Task: estimate the DFT-PBE result for TiV₂NbO₈ [C2/m, monoclinic] (+2.4% biaxial strain in the (010) plane, other dimensions held).
Answer: DOS within ~0.4 eV of EF 0.466 states/eV per atom, spin polarisation of the electronic states near the Fermi level 91.97 %, maximum local spin moment 1.376 μ_B, strain energy 14.70 meV atom⁻¹ and average in-plane stress (σxx + σyy)/2 (tensile > 0) 9.036 GPa

Task: estimate the rev-vdW-DF2 result for ordered HgSiS₁.₅Te₁.₅ [C2/m, monoclinic] (remark: doubtful).
Answer: DOS within ~0.2 eV of EF 0.347 states/eV per atom

Q: What does DFT-r2SCAN give for BaAgBi [P63/mmc]?
A: The frequency of the lowest Γ-point optical mode (negative values denote imaginary frequencies) is 38.71 1/cm.

Q: What does PET-OMAD-S+D3(BJ) (machine-learned potential) give for ordered Al₀.₅Ga₀.₅N [R-3m, rhombohedral]?
A: The Voigt–Reuss–Hill shear modulus is 169.9 GPa, the polycrystalline Young's modulus (Hill) is 421.3 GPa, the C11 is 555.8 GPa, the C12 is 150.7 GPa, the C13 is 107.9 GPa and the C33 is 583.8 GPa.

Q: What does DFT (LDA) give for Zr6TiN7 [R-3m] (+1.5% biaxial strain in the (0001) plane)?
A: The theoretical E_gap is 0.00 eV.

Q: What does DFT-PBE give for HfTiV2O8 [C222] (-0.5% biaxial strain in the (010) plane)?
A: The DOS within ~0.4 eV of EF is 0.417 states/eV per atom, the spin polarisation of the electronic states near the Fermi level is 94.49 % and the maximum local spin moment is 0.987 μ_B.

Task: estimate the Stillinger-Weber (force field) result for Cd2STe [P3m1] (+0.5% uniaxial strain along [11-20]).
Answer: strain energy 0.148 meV atom⁻¹ and σ (uniaxial, tension positive) 0.306 GPa

Task: estimate the DFT-PBE result for quartz (SiO₂) [P3₁21, trigonal] (at 10 GPa).
Answer: relative volume change -17.39 %

Q: What does DFT (LDA) give for LaBi₂RuO₆ [R3, rhombohedral] (remark: doubtful: it includes the strain energy of another functional's geometry)?
A: The E_form is -1.76 eV/atom.

In experiments on Na2GeO3 (Cmc21) at ambient pressure, the volume is 13.83 Å³/atom (diffraction).
Task: estimate the PET-MAD-S 1.6+D3(BJ) (machine-learned potential) result for Na₂GeO₃ [Cmc2₁, orthorhombic] (at 5 GPa).
Answer: V/N 12.6 Å³ per atom

Task: estimate the DFT-PBEsol result for ordered Ge₀.₅Si₀.₅O₂ [Cmmm, orthorhombic] (+2% biaxial strain in the (001) plane, other dimensions held).
Answer: strain energy 10.66 meV atom⁻¹ and average in-plane stress (σxx + σyy)/2 (tensile > 0) 9.620 GPa

Task: estimate the SevenNet-0 (machine-learned potential) result for ordered Si₀.₅Sn₀.₅ [Cm, monoclinic].
Answer: V/N 27.4 Å³ per atom

Task: estimate the DFT-PBEsol result for Nb₆AlSb [Pm-3, cubic] (+1% uniaxial strain along [111]).
Answer: V/N 17.9 Å³ per atom

Task: estimate the DFT-PBEsol result for CuCdGa4Bi4 [C222] (at 4.5 GPa).
Answer: unit-cell edge length a 6.426 angstrom, b-axis lattice constant 11.84 angstrom, c 6.001 angstrom, mass density 9.389 g/cm^3, mean NN distance 2.707 angstrom and ⟨dNN⟩ (Cu site, 8-fold coordination) 2.720 angstrom

As measured, PbTiO3 (tetragonal perovskite, P4mm) has a highest zone-centre phonon of 626.8 cm⁻¹ (ceramic, 300 K, unpolarised Raman).
Task: estimate the DFT-PBEsol result for cubic PbTiO₃ (started as Pm-3m) (remark: without LO-TO splitting).
Answer: maximum zone-center phonon frequency (no LO-TO splitting) 487 1/cm

Q: What does HSE06@PBE give for LiPSe2 [C2/m]?
A: The theoretical E_gap is 0.36 eV.